First-principles data

GaTe (R3m) by r2SCAN+rVV10 (remark: doubtful: it includes the strain energy of another functional's geometry) → formation energy from the elements -0.4 eV atom⁻¹; vs experiment: GaTe (C2/m): formation enthalpy -78.8 kJ/mol (298 K, calorimetry)
ZrRuRhGa (F-43m) by DFT (PBEsol) (remark: without LO-TO splitting) → ω_max(Γ) 215 1/cm
MgTiIrAl intermetallic (F-43m), +2.4% biaxial (001) strain at constant perpendicular cell length by DFT (PBEsol) → energy relative to the unstrained structure 16.75 meV per atom, half-trace of the in-plane stress tensor (compression negative) 7.265 GPa
t-Se, (10-10) biaxial strain, ε = -0.75% by HSE06+D3 → calculated minimum direct band gap 2.480 eV; vs experiment: unstrained Se (P3221): smallest direct gap 1.95 eV (at an unstated temperature)
Ba2SrSnO (P4/mmm) by HSE06 hybrid DFT → calculated band gap 0.0 eV
AsGa2Al2N5 (R3m) by DFT (PBEsol) (remark: without LO-TO splitting) → ω_max(Γ) 708 1/cm
potassium lithium vanadium oxide (KLi2VO4) (I-42m) by r2SCAN meta-GGA (remark: without LO-TO splitting) → ω_max(Γ) 833 1/cm
LiScAuGa (F-43m) by DFT (PBEsol) → directional harmonic mean hole mass ⟨1/mh*⟩⁻¹ 0.380 m_e, GH 53.81 GPa, Young's modulus (Voigt–Reuss–Hill average) 136.9 GPa, elastic stiffness constant C11 134.7 GPa, elastic stiffness constant C12 82.48 GPa
LiTlO2 (P3m1) by r2SCAN meta-GGA → me* 0.31 m_e
ottemannite (Sn2S3) (Pnma), +1% uniaxial strain along [010] by DFT (PBEsol) → energy relative to the unstrained structure 0.504 meV per atom, uniaxial normal stress (compression negative) 0.704 GPa
ordered In0.25Ga0.25Al0.5N (Amm2) by DFT (PBEsol) → calculated band gap 1.6 eV
RbBrF (I4/mmm) by AM05 → directional harmonic mean hole mass ⟨1/mh*⟩⁻¹ 2.301 m_e